Calculated properties

r2SCAN predicts that the (0 1 1) face of MgCoAl4 in Cmcm has a work function of 3.81 eV. r2SCAN gives Al36(CN)N35 in Cm a volume of 10.4 Å³ per atom. r2SCAN predicts that Cu4Hg8Ga3TaS16 in I-4 has a formation energy of -0.43 eV per atom. r2SCAN gives BaZn2(AsO4)2 in P21/c a volume of 16.0 Å³ per atom. Experiment gives it a volume of 15.90 Å³/atom (diffraction). r2SCAN+rVV10 gives Mg2CdTe3 in Cc a binding energy of a hydrogen-like donor of 39.2 meV, an orbital radius of a hydrogen-like donor of 22.6 Å and a static permittivity that screens a point charge of 8.1. r2SCAN+rVV10 predicts that CrTeCl in Pmmn (remark: the magnetic order is undecided) has a largest atomic moment of 2.99 μB, a magnetisation of 0.50 T, a size of the spin polarisation at Fermi level of 68 % and a lead of parallel spins over the best other order of 1 meV per magnetic atom. r2SCAN gives K6Pb2O5 in P-1 a computed band gap of 2.53 eV. r2SCAN gives Li5Ga4 in P-3m1 a shear modulus of 43 GPa and a Young's modulus of 98 GPa.